Calculated properties

Calculations on Be8B2Cl5F17 (Pm) with r2SCAN yield a magnetization M of 0.00 μB per atom.

With HSE06, we obtain for Ga2SnO4 (Ama2) a volume of 15.1 Å^3/atom.

With r2SCAN, we obtain for Ba3In2O6 (I4/mmm) an E_b (hydrogenic donor) of 16.3 meV, an effective donor Bohr radius a_D of 20.0 Å and a static permittivity ε_s in the screened Coulomb potential of a point charge of 21.9.

Calculations on the (001) surface of LiCu3Si (Cmcm) with r2SCAN yield a r2SCAN-calculated energy of nondissociative adsorption of NH3 of -0.74 eV.

Calculations on Ti6GaC5Sb (P2_1/m) with r2SCAN yield a B_0 of 187 GPa.

With RPBE, we obtain for the (010) surface of Ga9Ge2BiAs6 (Imm2) a DFT-RPBE adsorption energy E_ads of H of -0.18 eV, a DFT-RPBE OH adsorption energy of 0.03 eV and an E_ads(H) − E_ads(OH) (RPBE) of -0.21 eV.

Calculations on NaCaPt6Ag2B2 (P6/mmm) with r2SCAN yield a density ρ of 12.25 g cm⁻³, a formation energy with respect to competing phases of 2 meV atom⁻¹, a cohesive energy of 5.15 eV per atom and a DOS(E_F) of 0.28 per eV per atom.

With r2SCAN, we obtain for Fe3Te4 (C2/c) a magnetization M of 0.00 μB per atom.

Calculations on PdSiSe3 (P4/m) with rev-vdW-DF2 yield a magnetization M of 0.00 μB per atom.

With r2SCAN+U, we obtain for Zn2Mo3O8 (P6_3mc) a density ρ of 6.35 g cm⁻³ and a formation energy with respect to competing phases of 94 meV atom⁻¹.

Calculations on Fe4GaBi (P-62m) with r2SCAN yield an average surface energy of the equilibrium crystal shape of 1.02 J/m2, an area fraction of the dominant facet family in the Wulff shape of 62 %, a flatness of the crystal's equilibrium form of 1, a Wulff shape elongation of 1.55, an equilibrium morphology sphericity of 0.91 and a formation energy of a 5-nanometer particle of 0.262 eV per atom.

With r2SCAN, we obtain for Cs2TcO3F3 (P6_3mc) an energy gain upon hole self-trapping of 1.23 eV and a hole polaron level above the VBM of 2.87 eV.

With HSE06, we obtain for (H3O)Cd(HCl)BrClF (C2/m) a calculated E_g^dir of 4.06 eV and a calculated E_g (with SOC) of 4.05 eV.

Calculations on ScNiB4 (I4/mmm) with r2SCAN yield a density ρ of 4.35 g cm⁻³, a formation energy with respect to competing phases of 74 meV atom⁻¹, a cohesive energy of 6.11 eV per atom and a DOS(E_F) of 0.27 per eV per atom.

With r2SCAN+U+rVV10, we obtain for Co9ReO4(OH)17 (P3m1) a density ρ of 3.18 g cm⁻³ and a formation energy with respect to competing phases of 32 meV atom⁻¹.

With r2SCAN, we obtain for CuMg4Zn4Be6AlTe16 (I-4) a calculated E_gap of 1.86 eV.

With r2SCAN, we obtain for Pd5Se4 (C2/m) a density ρ of 8.54 g cm⁻³, a formation energy with respect to competing phases of 118 meV atom⁻¹ and a DOS(E_F) of 0.57 per eV per atom.

Calculations on CaCu(PO4)(OH) (P2_12_12_1) with r2SCAN yield an E_f of -2.19 eV per atom.

With PBEsol, we obtain for PdPt4Au (C2/m) a calculated E_gap of 0.00 eV.

With r2SCAN+rVV10, we obtain for Ra4Pt2Se (R-3m) a magnetization M of 0.00 μB per atom.

Calculations on Cd2SCl2 (P-3m1) with r2SCAN+rVV10 yield a B_0 of 33 GPa.

With HSE06, we obtain for Ca7Cu8ZnO16 (P4mm) an E_f of -1.70 eV per atom.

With DD-RSH-CAM, we obtain for SnP2S6 (R3) a bandgap calculated with the DD-RSH-CAM functional of 2.68 eV. In experiments on it, the band gap is 2.3 eV (layered rhombohedral R3, single crystal, UV-Vis-NIR transmission).

Calculations on AgB3O5 (P-62c) with r2SCAN yield an E_f of -2.14 eV per atom.

Calculations on the (010) surface of Cd2(OH)2ClF (Pmc21) (against: Si) with band alignment (HSE06, as a correction to r2SCAN+rVV10) yield a HSE06 electron injection barrier from silicon at the most stable face of 0.41 eV, an energy barrier for hole transfer from silicon at the most stable face with the HSE06 hybrid functional of 2.57 eV and a minimum band offset relative to silicon (HSE06) of 0.41 eV.

Calculations on GeSb4Te4 (P-3m1) with r2SCAN+D4 yield a density ρ of 6.35 g cm⁻³, a formation energy with respect to competing phases of 25 meV atom⁻¹ and a DOS(E_F) of 0.03 per eV per atom. Experiment gives GeSb4Te4 (trigonal) a density of 6.507 g/cm³ (calculated from X-ray cell).

With r2SCAN+rVV10, we obtain for Ni3B (Pnma) a volume of 9.1 Å^3/atom. Measurements on it find a volume of 9.48 Å³/atom (293 K, diffraction).

Calculations on Fe5Rh4Al (Amm2) with r2SCAN yield a B_0 of 210 GPa.

With r2SCAN+rVV10, we obtain for Sr4Au7 (R-3m) a modulus of elasticity in shear of 18 GPa and an elastic modulus of 50 GPa.

With r2SCAN+rVV10, we obtain for the (10-17) surface of Th2CSe (R-3m) a γ_surf of 1.45 J/m2.

Calculations on the (101) surface of Li4Cu6Mg2As4S13 (I-42m) with r2SCAN (remark: may be polar) yield a γ_surf of 0.49 J/m2.

With r2SCAN+U, we obtain for CuO2 (Pbca) a maximum on-site magnetic moment of 0.63 μB, a saturation magnetization of 0.00 T and a FM stabilisation energy against the most favourable competing order of -38 meV per magnetic atom.